According to DFT-PBEsol, TaNbN2 in P-6 (+0.75% shear strain between [11-20] and [1-100]) has a density of states within about 0.4 eV of the Fermi level of 0.128 states/eV per atom, an energy relative to the unstrained cell of 0.309 meV/atom and a shear stress of 1.182 GPa. At the MACE-MPA-0 (machine-learned potential) level, a sheet of Ga2SeS shows a mean in-plane Young's modulus of the sheet of 66.88 N/m. According to DFT-PBEsol, Co6TaW in P-6m2, hexagonal (-1.2% biaxial strain in the (11-20) plane) has a calculated band gap of 0.0 eV. According to SCAN, O4TaV in P21, monoclinic has a net moment of 0.3 μB/atom. According to DFT-PBEsol, O6Sn2Ti in C2, monoclinic has a mean distance from the Sn site to its 4 nearest neighbours of 2.039 Å. Experimentally, Pb (Fm-3m) has a plasma energy of 7.36 eV (from a Drude fit to permittivity) and a plasma energy of 7.36 eV (Drude fit by eye to infrared optical constants). According to DFT-PBE, hcp Pb has a density of states within about 0.2 eV of the Fermi level of 0.579 states/eV per atom, a Drude plasma energy (mean over directions) of 8.378 eV, a Drude plasma energy (in the basal plane) of 8.234 eV, a Drude plasma energy (along c) of 8.659 eV, a resistivity times mean free path, ρλ (mean over directions) of 8.828 10⁻¹⁶ Ω m² and a resistivity times mean free path, ρλ (in the basal plane) of 9.172 10⁻¹⁶ Ω m². According to MACE-MPA-0 (machine-learned potential), HfNb3O8 in Pmmm, orthorhombic has an energy of formation of -2.8 eV/atom. In experiments on MnNiSb (F-43m), the volume is 17.29 Å³/atom (diffraction). At the DFT-PBEsol level, half-Heusler MnNiSb in F-43m, cubic shows a volume of 16 Å³/atom. At the DFT-r2SCAN level, Sc4InBAs6 in P3m1 shows an energy of formation of -0.6 eV/atom. At the DFT-PBE level, MgMnF4 in Cmmm (+2% uniaxial strain along [010]) shows a longest distance from Mg to its first shell of neighbours of 2.060 Å and a mean transverse strain of -0.295 %. In experiments on AlP (F-43m), the bulk modulus is 95 GPa. At the DFT-PBEsol level, AlP in Pa-3, cubic shows a bulk modulus of 86 GPa. Measurements on Sn (I41/amd) find a volume of 27.06 Å³/atom (298 K, diffraction). At the RPBE+D3 level, simple hexagonal Sn shows a volume of 28 Å³/atom. At the PBE+D3(BJ) level, Al4S3Se3 in P2/m, monoclinic shows a density of 3.702 g/cm³, a mean distance to the nearest neighbour of 2.402 Å, a lattice constant a of 6.163 Å, a lattice constant b of 3.560 Å, a lattice constant c of 9.016 Å and a β of the conventional cell of 90.58 °. According to DFT (LDA), CdI3K in Pm-3m, cubic has a density of states within about 0.2 eV of the Fermi level of 0.406 states/eV per atom. At the DFT (LDA) level, MoN2W in Pmm2, orthorhombic (-1.5% uniaxial strain along [100]) shows a density of states within about 0.2 eV of the Fermi level of 0.498 states/eV per atom, a mean Fermi velocity of 5.747 10⁵ m/s, an energy relative to the unstrained cell of 4.329 meV/atom and a uniaxial stress, positive in tension of -9.341 GPa. Experiment gives In5P3As2 (alloy, F-43m) a band gap of 0.93 eV (film, 4 K, photoluminescence). At the DFT-PBE level, In5P3As2 in R3m (-1.2% biaxial strain in the (0001) plane) shows a calculated band gap of 0.3 eV. At the revTPSS level, IrO8Ru3 in C2/m, monoclinic (+0.75% biaxial strain in the (001) plane) shows a density of states within about 0.4 eV of the Fermi level of 0.501 states/eV per atom. According to DFT-r2SCAN, BaTaO3 in Pm-3m has a density of states within about 0.2 eV of the Fermi level of 0.239 states/eV per atom. At the DFT-r2SCAN level, GePdPt3Si3 in Pm, monoclinic (+1.5% biaxial strain in the (100) plane) shows a volume of 16 Å³/atom. According to DFT-PBE, O6Pb2TiZr in P4mm, tetragonal (remark: doubtful) has a lattice constant c of 8.909 Å. Measurements on KNbO3 (Amm2) find a bulk modulus of 142 GPa (high-pressure X-ray diffraction). According to DFT (LDA), rhombohedral KNbO3 in R3m, rhombohedral has a bulk modulus of 171 GPa. According to DFT-PBE, rock-salt CTa has a density of states within about 0.2 eV of the Fermi level of 0.321 states/eV per atom and a mean Fermi velocity of 9.487 10⁵ m/s. At the r²SCAN+D3(BJ) level, S3SeSnW in P3m1, trigonal (-1% biaxial strain in the (0001) plane) shows an energy relative to the unstrained cell of 3.470 meV/atom and a mean in-plane stress, positive in tension of -2.593 GPa. At the SevenNet-l3i5 (machine-learned potential) level, Cu2GaS4Tl in I-4, tetragonal shows a bulk modulus of 67 GPa. According to DFT-r2SCAN, GeSi in P63/mmc, hexagonal (remark: doubtful: it includes the strain energy of another functional's geometry) has an energy of formation of 0.5 eV/atom. At the DFT (LDA) level, BaO6PbRu2 in Imm2, orthorhombic shows a volume of 12 Å³/atom. At the DFT-PBEsol level, MoRhIr2 in P3m1 (on the lattice of MoRhCo2) shows a resistivity times mean free path, ρλ (in the basal plane) of 5.489 10⁻¹⁶ Ω m² and a resistivity times mean free path, ρλ (along c) of 7.918 10⁻¹⁶ Ω m². According to DFT-PBEsol, an ultrathin sheet of Pb2SSe has an ionization energy of 4.3 eV. Experimentally, Zn0.75Mg0.25S (alloy, P63mc) has a band gap of 3.95 eV (film, 300 K, optical transmission). At the AM05 level, MgS4Zn3 in P3m1, trigonal (-3.6% uniaxial strain along [0001]) shows a calculated band gap of 2.3 eV. According to DFT-PBE, GeO4Ti in Cmmm, orthorhombic (on the lattice of SnGeO4) has an elastic Debye temperature of 654.9 K. At the DFT-PBEsol level, FePd in R-3m, rhombohedral shows a density of 10.10 g/cm³, a mean distance to the nearest neighbour of 2.648 Å, a lattice constant a of 2.676 Å, a lattice constant c of 12.90 Å and a mean distance from the Pd site to its 12 nearest neighbours of 2.662 Å. At the DFT-PBE level, PtS8SnZr2 in C2/m, monoclinic shows a mean electron mass of 0.45 m_e.